Computed values

MACE-MPA-0 (machine-learned potential) run on Au₂CoSn₄ [C2/m] finished: atomic volume = 22 Å^3/atom
DFT-r2SCAN run on AgAl₅CuPt [P4mm] finished: atomic volume = 15 Å^3/atom
DFT-PBEsol run on B₂Ga₅N₈Sc [P3m1] finished: atomic volume = 10 Å^3/atom
DFT-PBEsol run on fluorite-type H₂Np, +0.8% equibiaxial strain in (001) (remark: not the ground state) finished: atomic volume = 11 Å^3/atom
vdW-DF run on Au₃LaO₄ [Pm-3n] finished: atomic volume = 16 Å^3/atom
vdW-DF3-opt1 run on GeO₂ [Pbca] finished: atomic volume = 10 Å^3/atom; vs expt.: GeO2 (P42/mnm): volume = 9.22 Å³/atom (diffraction)
r2SCAN+D3(BJ) run on CH₄N₂Se [P2₁2₁2] finished: atomic volume = 12 Å^3/atom
DFT-PBEsol run on HfRh [Pm-3m] finished: atomic volume = 17 Å^3/atom; vs expt.: volume = 16.80 Å³/atom (diffraction)
DFT-r2SCAN run on LuS₄Te₂Y₃ [P-1], P-1 atomic arrangement with 36% mixed pairs finished: atomic volume = 30 Å^3/atom
DFT-r2SCAN run on NiO₄V [P2/c], at 4.5 GPa finished: atomic volume = 9 Å^3/atom
PET-OMat-S (machine-learned potential) run on B20 CoGe [P213] finished: atomic volume = 12 Å^3/atom
PET-OMAD-S+D3(BJ) (machine-learned potential) run on Ca₂Cl₆Pb [P-31c] finished: atomic volume = 27 Å^3/atom
HSE06+D3 run on GaIn₃Se₄ [R3m], -1% equibiaxial strain in (0001) finished: atomic volume = 29 Å^3/atom
DFT-PBEsol run on ScCu4Sb2 [P42/mnm] finished: atomic volume = 16 Å^3/atom
DFT-PBEsol run on In8As7Sb [R3] finished: atomic volume = 26 Å^3/atom
BEEF-vdW run on Ir₂Nb [C2/m] finished: atomic volume = 16 Å^3/atom
PET-OMat-S (machine-learned potential) run on CrFe₄Pt₁₈V [I4/mmm], -1.6% equibiaxial strain in (001) (remark: not the ground state) finished: atomic volume = 15 Å^3/atom
BEEF-vdW run on Au5Sn4Bi [P3m1] finished: atomic volume = 26 Å^3/atom
PET-MAD-S 1.6 (machine-learned potential) run on TeTi₃ [Pm-3n] finished: atomic volume = 17 Å^3/atom
r2SCAN+D3(BJ) run on C₆H₆INO [P2₁] finished: atomic volume = 11 Å^3/atom
DFT-PBEsol run on Au₂In₂Sb [P3m1] finished: atomic volume = 24 Å^3/atom
MACE-MPA-0 (machine-learned potential) run on BaCl₂HgO₂Pb [Cm] finished: atomic volume = 25 Å^3/atom
MACE-MPA-0 (machine-learned potential) run on LaYP2 [R-3m] finished: atomic volume = 25 Å^3/atom
DFT-r2SCAN run on Al₂Ga₂N₃P [R3m], +1% equibiaxial strain in (0001) finished: atomic volume = 13 Å^3/atom